Simulation summary

compound, symmetry, case, method, remark, result, measured
Al2SiTe (102), I-42d, -, r2SCAN+rVV10, -, specific surface energy 0.88 J/m², -
ZrTa2C2 (01-15), R-3m, -, DFT (r2SCAN), -, specific surface energy 2.23 J/m², -
NaInSn2, P212121, -, strained cells' stresses (r2SCAN+rVV10), -, longitudinal (P-wave) modulus fed into AMSET 64 GPa, -
LaGaTe2, Pmc21, -, r2SCAN+rVV10, -, total magnetic moment per atom 0.00 Bohr magnetons per atom, -
Cu2InS3, Fdd2, -, Boltzmann equation in r2SCAN+rVV10, -, ratio of coherence conductivity κc to total lattice thermal conductivity κL at 300 K (BTE with the r2SCAN functional) 2.79 %; mean phonon Γ/ω at 300 K (r2SCAN BTE) 1.11 %, -
GdIr (111), Cmcm, -, DFT (r2SCAN), -, specific surface energy 1.23 J/m², -
Mg7In5, C2/m, -, anisotropic Eliashberg theory in r2SCAN, -, "Tc (anisotropic Eliashberg, r2SCAN, any SOC correction included) 1.0 K", -
ilinskite (NaCu5O2(SeO3)2Cl3), -, -, r2SCAN+U, -, V/N 15.8 Å³/atom, -
Ba2IrO5 (102), Pnma, -, DFT (r2SCAN), -, specific surface energy 0.73 J/m², -
Sc3TaCo4, P4/mmm, -, DFT (r2SCAN), the magnetic order is undecided, maximum local moment m_max 1.28 μB; μ0M 0.22 T; absolute value of the spin polarization at EF 65 %; min(E_non-FM) − EFM 0.0 meV per magnetic atom, -
BaZnF4, Cmc21, -, hybrid DFT (HSE06), -, theoretical smallest valence-to-conduction band separation at the same k-point 7.11 eV, -
NaSc2S3, P63/mmc, -, DFT (r2SCAN), -, shear modulus G 39 GPa; E-modulus 98 GPa, -
In2Ti2O7, C2/m, (111) surface, DFT (r2SCAN), -, ionization potential 7.09 eV, -
TbCuS2, P21/c, -, DFT (r2SCAN), -, bulk modulus K 88 GPa, -
BaSnGe3O9, P-6c2, -, "r2SCANh, of the electrons alone, at long wavelengths", -, n_max − n_min 0.004; refractive index 1.711, -
InN (10-10), -, -, DFT (r2SCAN), -, ionization potential 5.23 eV, -
V2O3(OH)2, C2/m, -, r2SCAN+rVV10, -, maximum local moment m_max 0.78 μB; μ0M 0.28 T; min(E_non-FM) − EFM 2 meV per magnetic atom, -
alpha-PbO2-type SnO2, -, -, HSE06 with spin-orbit coupling, -, "E_inv (HSE06, negative for inverted bands) 3.12 eV; HSE06 band gap including spin–orbit coupling 3.12 eV; topological energy gap from the HSE06 hybrid functional 0.00 eV", -
Ga2Se3, I41md, -, "r2SCANh, of the electrons alone, at long wavelengths", -, n_max − n_min 0.060; refractive index 2.290, Ga2Se3 (F-43m): refractive index 2.7 (Wemple-DiDomenico fit to the index from reflectance below the gap)
Mg2In2Se5, P-3m1, -, TASK, -, theoretical offset of the lowest direct gap above the band gap from the TASK meta-GGA 0.00 eV, -
rock-salt YAs, Fm-3m, -, revTPSS, -, V/N 24.3 Å³/atom, volume 24.21 Å³/atom (diffraction)
La3Sb2O, Pnma, -, r2SCAN+rVV10, the magnetic order is undecided, maximum local moment m_max 0.02 μB; μ0M 0.02 T; absolute value of the spin polarization at EF 2 %, -
Y3TaO7, C2221, -, DFT (r2SCAN), -, total magnetic moment per atom 0.00 Bohr magnetons per atom, -
SnSb3 (0001), R-3m, -, r2SCAN+rVV10, -, specific surface energy 0.37 J/m², -
Mg2ZrIn4, I4/mmm, -, DFT (r2SCAN), -, shear modulus G 38 GPa; E-modulus 95 GPa, -
BaZn(BO3)F, P-6, -, "a photodiode's simulation (drift-diffusion, with HSE06's gap and AMSET on r2SCAN's bands)", "for evenly absorbed light, since the calculation absorbs none", bandwidth (BW) as a photodiode 3.39 GHz; photodiode saturation current density 2506.7 A/cm², -
Rh2HfSi, Fm-3m, -, DFT (r2SCAN), -, D_calc 11.46 g/cc; decomposition energy (negative if stable) 220 meV per atom; atomization energy per atom 6.32 eV per atom; DOS at the Fermi level 0.86 per eV per atom, -
Sc2GeO5, C2/c, -, r2SCAN+rVV10, -, V/N 12.6 Å³/atom, volume 12.69 Å³/atom (diffraction)
CaCd4Te5, I-4m2, -, r2SCAN+rVV10, -, V/N 36.3 Å³/atom, -
spiroffite-type Co2Te3O8, -, -, Boltzmann equation in r2SCAN+U, -, "relative contribution of phonon coherences to the lattice thermal conductivity at 300 K (BTE, r2SCAN+U) 15.18 %; r2SCAN+U BTE mode-averaged phonon linewidth normalized by frequency at 300 K 2.77 %", -
TbNiGe, Pnma, -, DFT (r2SCAN), -, hardening of the highest Raman-active phonon for 1% linear compression 11.9 cm-1, -
InAlP2, P-4m2, (100) surface, DFT (r2SCAN), -, specific surface energy 0.87 J/m², -